Computed values

Formula	Space group	Theory	Result	lab value
InO8Se2V	#6	HSE06	calculated lowest direct bandgap 3.19 eV; calculated band gap in the presence of spin-orbit coupling 3.18 eV	-
Ge2MgO5	#55	r2SCAN	calculated lowest direct bandgap 3.68 eV	-
K2PdAs2	Cmcm	HSE06	calculated lowest direct bandgap 1.69 eV; D_calc 3.87 g/cm3; decomposition energy ΔEd (compound minus competing phases) -94 meV atom⁻¹	-
AgHgSbSe2	#11	HSE06	calculated lowest direct bandgap 0.74 eV	-
Cu2ZnSnS4	I-42m	r2SCAN	calculated lowest direct bandgap 0.33 eV	-
CaO8Te3	#15	HSE06	calculated lowest direct bandgap 3.77 eV; calculated band gap in the presence of spin-orbit coupling 3.65 eV	-
BaGe6N8	#44	r2SCAN	calculated lowest direct bandgap 3.75 eV	-
orthorhombic LaScO3	Pnma	HSE06	calculated lowest direct bandgap 5.87 eV; calculated band gap in the presence of spin-orbit coupling 5.85 eV; D_calc 5.81 g/cm3; decomposition energy ΔEd (compound minus competing phases) -43 meV atom⁻¹	band gap 6.0 eV (onset of optical conductivity), density 5.786 g/cm³ (perovskite, from unit-cell volume)